DFT results

Crystal, Space group, experimental value, Functional, Result
Ca2MnRuO6, P21/c, -, r2SCAN+U, crystallographic density Dx 4.96 g/cm³; signed distance to the hull of all other phases (positive above) -14 meV atom⁻¹; density of states at the Fermi energy 0.12 per eV per atom
MgVSi2O6, C2/c, -, PBEsol+DMFT at 600 K, magnetic-ion share of the DOS at whichever edge of that gap has the smaller share 10 %
Li4Fe3GaO8, R-3m, -, r2SCAN+U, crystallographic density Dx 4.50 g/cm³; signed distance to the hull of all other phases (positive above) 35 meV atom⁻¹
orthorhombic cesium silver titanium telluride Cs2Ag2TiTe4, #21, -, DFT-PBE, crystallographic density Dx 5.15 g/cm³; cohesive energy per atom 3.13 eV per atom
monoclinic manganese aluminum oxide Mn2Al2O7, #12, -, r2SCAN+U, crystallographic density Dx 4.15 g/cm³
orthorhombic mercury cobalt oxide HgCo2O4, #51, -, DFT-PBE, E_f -0.8 eV per atom
RbYTe2, P63/mmc, -, DFT-r2SCAN, net magnetic moment μ 0.0 μB/atom
RbLuW2O8, P-3m1, -, DFT-HSE06, calculated direct band gap 6.43 eV; crystallographic density Dx 5.18 g/cm³
Sb2Te2S, P-3m1, -, DFT-HSE06, calculated direct band gap 0.54 eV
tetragonal lanthanum manganese tantalum oxide LaMn2TaO6, #86, -, DFT-r2SCAN, E_f -2.9 eV per atom
tetragonal lanthanum tantalum nitride LaTa7N2, #123, -, DFT-r2SCAN, crystallographic density Dx 13.41 g/cm³; signed distance to the hull of all other phases (positive above) 279 meV atom⁻¹; cohesive energy per atom 7.26 eV per atom; density of states at the Fermi energy 0.75 per eV per atom
trigonal silver lead tin telluride Ag4PbSnTe4, #164, -, HSEsol, calculated direct band gap 1.01 eV; crystallographic density Dx 7.78 g/cm³; signed distance to the hull of all other phases (positive above) 6 meV atom⁻¹
orthorhombic Lu-Mn-Co compound LuMnCo4, #65, -, DFT-r2SCAN, crystallographic density Dx 9.16 g/cm³; signed distance to the hull of all other phases (positive above) 15 meV atom⁻¹; cohesive energy per atom 4.55 eV per atom; density of states at the Fermi energy 0.76 per eV per atom
TlReCl6, F-43m, -, DFT-r2SCAN, E_f -0.9 eV per atom
T2-MgAl2C2, -, "volume = 11.49 Å³/atom (298 K, diffraction)", r2SCANh, volume 11 Å³/atom
orthorhombic cesium calcium oxide Cs2CaO2, #72, -, DD-r2SCANH with spin-orbit coupling, offset of the lowest direct gap above the band gap computed with DD-r²SCANH 0.00 eV
cubic cesium lithium bismuth fluoride Cs2LiBiF6, #225, -, DFT-r2SCAN, compression modulus 38 GPa
rhombohedral strontium bismuth iron oxide Sr2BiFeO6, #146, -, r2SCAN+U, calculated energy gap 0.9 eV
orthorhombic lithium barium bismuth sulfide LiBaBiS3, #63, -, DFT-PBE, crystallographic density Dx 4.97 g/cm³; signed distance to the hull of all other phases (positive above) -7 meV atom⁻¹; cohesive energy per atom 3.77 eV per atom
Zr4CuHg3, I4/mmm, -, DFT-PBE, crystallographic density Dx 10.42 g/cm³; cohesive energy per atom 3.74 eV per atom; density of states at the Fermi energy 1.08 per eV per atom
hexagonal lutetium manganese telluride Lu6MnTe2, #189, -, DFT-r2SCAN, E_f -0.6 eV per atom
LiBiSe2, P-3m1, -, HSEsol, calculated direct band gap 1.57 eV; crystallographic density Dx 6.60 g/cm³
trigonal nickel oxide NiO, #164, NiO (Fm-3m): volume = 9.12 Å³/atom (diffraction), r2SCAN+U, volume 9 Å³/atom
tetragonal cerium cobalt silicide CeCoSi, #129, -, DFT-PBE, modulus of rigidity (G) 34.4 GPa; Young's modulus of elasticity 90 GPa
alpha-quartz-type BAsO4, -, -, DFT-r2SCAN, modulus of rigidity (G) 66 GPa; Young's modulus of elasticity 158 GPa
tetragonal strontium calcium antimonide SrCaSb, #139, -, DFT-r2SCAN, volume 35 Å³/atom
Cs2CuRhBr6, Fm-3m, -, DD-r2SCANH with spin-orbit coupling, calculated energy gap 0.8 eV
Pb2WO5, C2/m, "Pb2WO5 (C2/c): band gap = 3.4 eV (powder, UV/Vis reflectance edge)", DFT-r2SCAN, calculated direct band gap 3.59 eV
orthorhombic GaSeBr, #58, -, r2SCAN+rVV10, net magnetic moment μ 0.0 μB/atom
rhombohedral lithium titanium chloride LiTiCl3, #161, -, r2SCAN+U+rVV10, E_f -1.9 eV per atom
Ni6Ge2P, P-62m, -, DFT-PBEsol, crystallographic density Dx 8.59 g/cm³; density of states at the Fermi energy 0.22 per eV per atom
orthorhombic Gd-Ga compound GdGa, #63, -, DFT-r2SCAN, net magnetic moment μ 3.8 μB/atom